- Sr₂AlTaO₆ in P4/mmm: DFT (PBEsol) computed smallest direct gap 1.716 eV
- Pb2ZrTiO6 in P4mm, +0.5% biaxial strain in the (001) plane: DFT-LDA computed smallest direct gap 1.837 eV
- SnGeSi2O8 in Imm2, -2% biaxial strain in the (010) plane: HSE06 hybrid DFT computed smallest direct gap 5.213 eV
- GaAs in P6₃mc, same cell size and shape as GaP: HSE06 hybrid DFT computed smallest direct gap 1.706 eV [experiment: unstrained GaAs (zincblende, F-43m): band gap = 1.43 eV]
- HfZrO₄ in P4/mmm: GW (G0W0@PBE) computed smallest direct gap 4.787 eV
- Lu4C2TeSe in R3m: HSE06 hybrid DFT computed smallest direct gap 0.678 eV
- KAlTi2O6 in Amm2, on the lattice of KAlZr2O6: r2SCAN0 computed smallest direct gap 5.666 eV
- Ba₃Ti₂SnO₉ in Cmmm: DFT (PBEsol) computed smallest direct gap 2.417 eV
- Ag2PdBr4 in P4/mmm: DFT (PBEsol) computed smallest direct gap 0.580 eV
- Mg₂YVO₆ in Cc, same cell size and shape as Mg₂InVO₆: PBEsol0 computed smallest direct gap 4.406 eV
- Al2BAs3 in P3m1: HSE06 hybrid DFT computed smallest direct gap 1.016 eV
- InAlPAs in Pmm2: PBE0 computed smallest direct gap 2.289 eV
- Cd₂BeSe₃ in P3m1: GW (G0W0@LDA) computed smallest direct gap 1.599 eV
- ZrO₂ in P4₂/nmc, uniaxial strain ε = +1.2% along [110]: HSE06 hybrid DFT computed smallest direct gap 5.726 eV [experiment: ZrO2 (tetragonal, P42/nmc): smallest direct gap = 5.87 eV (film, nanostructure, 5 nm layers in Al2O3 nanolaminate, Al2O3 absorption subtracted, optical transmission and reflection)]
- NaNbO₃ in R3m, (112̄0) plane strained biaxially by +3.6%: DFT (PBE) computed smallest direct gap 3.300 eV [experiment: unstrained NaNbO3 (Pbcm): smallest direct gap = 4.45 eV (295 K, spectroscopic ellipsometry)]
- willemite-II Si3N4 in I-43d, +1.12% shear strain between [001] and [110]: HSE06@PBE computed smallest direct gap 5.597 eV [experiment: unstrained Si3N4 (γ, spinel, Fd-3m): band gap = 5.05 eV (direct)]
- Al₃In₂N₅ in R3̄m: DFT (PBE) computed smallest direct gap 1.921 eV
- Sr₃ZrHfTiO₉ in Amm2, P = 12 GPa: DFT-LDA computed smallest direct gap 2.901 eV
- MgZn₂S₂Se in P3m1, (0001) plane strained biaxially by -1.5%: GW (G0W0@PBEsol) computed smallest direct gap 2.581 eV
- Zn₂PbGeO₆ in R3: mBJ computed smallest direct gap 1.445 eV
- SbB₂N₃ in C2/m: r2SCAN meta-GGA computed smallest direct gap 0.733 eV
- Be₄Se₃S in P4̄3m, (111) in-plane biaxial strain of -3%, no out-of-plane cell relaxation: HSE06@PBE computed smallest direct gap 3.201 eV
- SnPtS₄ in P3̄m1, (0001) in-plane biaxial strain of +2%, no out-of-plane cell relaxation: PBE+D3(BJ) computed smallest direct gap 1.240 eV
- SrPbO₃ in I4/mcm, same cell size and shape as BaPbO₃: LAK computed smallest direct gap 0.293 eV [experiment: unstrained SrPbO3 (Pnma): band gap = 1.76 eV (optical)]
- cubic CsPbF3 in Pm-3m: HSE06@PBE computed smallest direct gap 3.654 eV
- Sr₃HfTiO₇ in I4mm, uniaxial strain ε = +2.4% along [100]: DFT (PBE) computed smallest direct gap 2.124 eV
- HfC in R3m: DFT (PBE) computed smallest direct gap 0.732 eV
- ZnGeTi₂O₆ in R3, (0001) plane strained biaxially by -1%: mBJ computed smallest direct gap 1.916 eV
- SbF₃ in Fm3̄m: mBJ computed smallest direct gap 4.486 eV
- Ti₂S₃Se, free-standing 2D crystal: HSE06 hybrid DFT computed smallest direct gap 1.210 eV
- GaAl6PAs6 in Cm: HSE06@PBE computed smallest direct gap 2.336 eV
- HfSnS₃O in Cm, uniaxial strain ε = +2.4% along [010]: GLLB-SC computed smallest direct gap 1.580 eV